Crystal	Space group	Method	Remark	ω_max(Γ) [1/cm]	expt.
Ba4TeS3	Cmmm, #65	r2SCAN+rVV10	without LO-TO splitting	208	-
Zr2CuGe4	Cmcm, #63	r²SCAN	without LO-TO splitting	257	-
La2ScTiS6	P21/c, #14	r²SCAN	without LO-TO splitting	359	-
rhombohedral lanthanum nickel manganite	R-3, #148	r2SCAN+U	without LO-TO splitting	666	-
SrMg14NiO16	P4/mmm, #123	r2SCAN+U	without LO-TO splitting	720	-
La3ScO6	R-3, #148	r²SCAN	without LO-TO splitting	565	-
Cu3(SeO3)2F2	C2/m, #12	r2SCAN+rVV10	without LO-TO splitting	851	-
AgBO2 (silver metaborate)	Cc, #9	r²SCAN	without LO-TO splitting	1388	-
Ba3Co10O17	R-3m, #166	r2SCAN+U	without LO-TO splitting	724	-
Fe2Mo3O12	Pbcn	r2SCAN+U	without LO-TO splitting	1002	-
AlCmO3	R-3c, #167	r²SCAN	without LO-TO splitting	762	-
La2SeS2	Immm, #71	r2SCAN+rVV10	without LO-TO splitting	268	-
RbBrF6 (rubidium hexafluorobromate(V))	R-3m, #166	r²SCAN	has imaginary modes; without LO-TO splitting	563	RbBrF6 (R-3): highest zone-centre phonon = 564 cm⁻¹ (powder, Raman spectroscopy at room temperature)
CsSm2CuSe4	Cmcm, #63	r2SCAN+rVV10	without LO-TO splitting	205	-
Zn2(BO3)(OH)	P21, #4	r²SCAN	without LO-TO splitting	3545	-
maricite sodium nickel phosphate	-	r2SCAN+U	without LO-TO splitting	1129	-